Simulation summary

[DFT-r2SCAN] cubic SrSm2O4 (strontium samarium oxide) [#227]: κL along the highest-κ direction at 300 K (r2SCAN, BTE) = 11.65 W/(m·K)
[DFT-r2SCAN] Sr2OsH6 [Fm-3m]: κL along the highest-κ direction at 300 K (r2SCAN, BTE) = 13.80 W/(m·K)
[DFT-r2SCAN] chalcopyrite CuGaTe2 [I-42d], temperature: 300: κL along the highest-κ direction at 300 K (r2SCAN, BTE) = 11.87 W/(m·K), average LTC at 300 K excluding isotope scattering, from r2SCAN Boltzmann transport calculations = 12.09 W/(m·K), relative weight of four-phonon processes in the scattering of heat-conducting phonons at 300 K (r2SCAN Boltzmann transport) = 14.7 %, thermal-conductivity-weighted median phonon mean free path at 300 K from r2SCAN BTE calculations = 178.5 nm, phononic thermal conductivity κph parallel to the crystallographic a axis at 300 K from the BTE at the r2SCAN level = 11.84 W/(m·K), κ_lat,b (300 K, BTE, r2SCAN) = 11.84 W/(m·K) [observed: thermal conductivity 8 W/(m K) (polycrystal, 295 K, laser flash with Dulong-Petit heat capacity)]
[r²SCAN+rVV10] hexagonal AlSe (aluminum monoselenide) [#194], temperature: 300, grain: 20: κL along the highest-κ direction at 300 K (r2SCAN, BTE) = 34.82 W/(m·K), average LTC at 300 K excluding isotope scattering, from r2SCAN Boltzmann transport calculations = 27.39 W/(m·K), relative weight of four-phonon processes in the scattering of heat-conducting phonons at 300 K (r2SCAN Boltzmann transport) = 11.4 %, thermal-conductivity-weighted median phonon mean free path at 300 K from r2SCAN BTE calculations = 98.5 nm, phononic thermal conductivity κph parallel to the crystallographic a axis at 300 K from the BTE at the r2SCAN level = 34.82 W/(m·K), κ_lat,b (300 K, BTE, r2SCAN) = 34.82 W/(m·K)
[DFT-r2SCAN] Ga2Si2O7 [P21/c]: κL along the highest-κ direction at 300 K (r2SCAN, BTE) = 11.53 W/(m·K), fraction of bulk lattice thermal conductivity retained at a grain size of 50 nm at 300 K (r2SCAN) = 44.2 %
[DFT-r2SCAN] monoclinic Ga1 O5 Sr1 Ta1 [#15]: κL along the highest-κ direction at 300 K (r2SCAN, BTE) = 5.55 W/(m·K)
[DFT-r2SCAN] tetragonal Cu3 In3 Se8 Si1 [#81]: κL along the highest-κ direction at 300 K (r2SCAN, BTE) = 4.31 W/(m·K)
[DFT-r2SCAN] orthorhombic Al1 Cu1 Mg2 Se4 [#31], temperature: 300: κL along the highest-κ direction at 300 K (r2SCAN, BTE) = 4.99 W/(m·K), average LTC at 300 K excluding isotope scattering, from r2SCAN Boltzmann transport calculations = 4.53 W/(m·K), relative weight of four-phonon processes in the scattering of heat-conducting phonons at 300 K (r2SCAN Boltzmann transport) = 15.7 %, thermal-conductivity-weighted median phonon mean free path at 300 K from r2SCAN BTE calculations = 110.3 nm, phononic thermal conductivity κph parallel to the crystallographic a axis at 300 K from the BTE at the r2SCAN level = 4.19 W/(m·K), κ_lat,b (300 K, BTE, r2SCAN) = 4.22 W/(m·K)
[DFT-r2SCAN] ilmenite cadmium titanate [#148]: κL along the highest-κ direction at 300 K (r2SCAN, BTE) = 6.47 W/(m·K), relative increase in r²SCAN κ_lat at T = 300 K on removing phonon-isotope scattering = 0.91 %
[r²SCAN+rVV10] orthorhombic Al1 Cu1 Hg2 Te4 [#31]: κL along the highest-κ direction at 300 K (r2SCAN, BTE) = 1.38 W/(m·K)
[DFT-r2SCAN] rock-salt yttrium nitride [#225]: κL along the highest-κ direction at 300 K (r2SCAN, BTE) = 21.22 W/(m·K)
[DFT-r2SCAN] tetragonal As1 Ba1 F1 Zn1 [#129], temperature: 300, grain: 23: κL along the highest-κ direction at 300 K (r2SCAN, BTE) = 4.61 W/(m·K), average LTC at 300 K excluding isotope scattering, from r2SCAN Boltzmann transport calculations = 4.15 W/(m·K), relative weight of four-phonon processes in the scattering of heat-conducting phonons at 300 K (r2SCAN Boltzmann transport) = 7.2 %, thermal-conductivity-weighted median phonon mean free path at 300 K from r2SCAN BTE calculations = 23.5 nm, phononic thermal conductivity κph parallel to the crystallographic a axis at 300 K from the BTE at the r2SCAN level = 4.61 W/(m·K), κ_lat,b (300 K, BTE, r2SCAN) = 4.61 W/(m·K)
[DFT-r2SCAN] pyrochlore Ho2Pt2O7: κL along the highest-κ direction at 300 K (r2SCAN, BTE) = 17.19 W/(m·K)
[DFT-r2SCAN] TaBO4 [I41/amd]: κL along the highest-κ direction at 300 K (r2SCAN, BTE) = 51.90 W/(m·K)
[r²SCAN+rVV10] orthorhombic Cd1 Cs1 Se3 Y1 [#63]: κL along the highest-κ direction at 300 K (r2SCAN, BTE) = 2.10 W/(m·K)
[r²SCAN+rVV10] LaRhTeO6 [P-31c]: κL along the highest-κ direction at 300 K (r2SCAN, BTE) = 8.28 W/(m·K)
[r²SCAN+rVV10] tetragonal Li1 Rb1 Se1 [#129]: κL along the highest-κ direction at 300 K (r2SCAN, BTE) = 2.77 W/(m·K), gain in phonon thermal conductivity at 300 K on removing isotope scattering (r2SCAN with a dispersion correction) = 2.3 %
[r²SCAN+rVV10] tetragonal Al2 Ge1 Te1 [#122]: κL along the highest-κ direction at 300 K (r2SCAN, BTE) = 23.39 W/(m·K)
[DFT-r2SCAN] CaAl2Sb2O7 [R-3], temperature: 300: κL along the highest-κ direction at 300 K (r2SCAN, BTE) = 7.02 W/(m·K), average LTC at 300 K excluding isotope scattering, from r2SCAN Boltzmann transport calculations = 6.11 W/(m·K), relative weight of four-phonon processes in the scattering of heat-conducting phonons at 300 K (r2SCAN Boltzmann transport) = 6.7 %, thermal-conductivity-weighted median phonon mean free path at 300 K from r2SCAN BTE calculations = 68.5 nm, phononic thermal conductivity κph parallel to the crystallographic a axis at 300 K from the BTE at the r2SCAN level = 7.02 W/(m·K), κ_lat,b (300 K, BTE, r2SCAN) = 7.02 W/(m·K)
[DFT-r2SCAN] tetragonal silicon disulfide [#122]: κL along the highest-κ direction at 300 K (r2SCAN, BTE) = 16.54 W/(m·K)
[DFT-r2SCAN] trigonal Ge1 H2 La2 [#164], temperature: 300 (remark: without scattering by electrons): κL along the highest-κ direction at 300 K (r2SCAN, BTE) = 5.92 W/(m·K), average LTC at 300 K excluding isotope scattering, from r2SCAN Boltzmann transport calculations = 5.67 W/(m·K), phononic thermal conductivity κph parallel to the crystallographic a axis at 300 K from the BTE at the r2SCAN level = 5.92 W/(m·K), κ_lat,b (300 K, BTE, r2SCAN) = 5.92 W/(m·K), c-axis phonon thermal conductivity κph at T = 300 K (Boltzmann transport equation, r²SCAN meta-GGA) = 4.99 W/(m·K)
[DFT-r2SCAN] arsenopyrite-type RuSbTe: κL along the highest-κ direction at 300 K (r2SCAN, BTE) = 18.85 W/(m·K)
[DFT-r2SCAN] Ca3BN3 [P4/mmm]: κL along the highest-κ direction at 300 K (r2SCAN, BTE) = 13.20 W/(m·K)
[r²SCAN+rVV10] monoclinic Cu2 Se5 Sr2 Th1 [#12]: κL along the highest-κ direction at 300 K (r2SCAN, BTE) = 1.95 W/(m·K)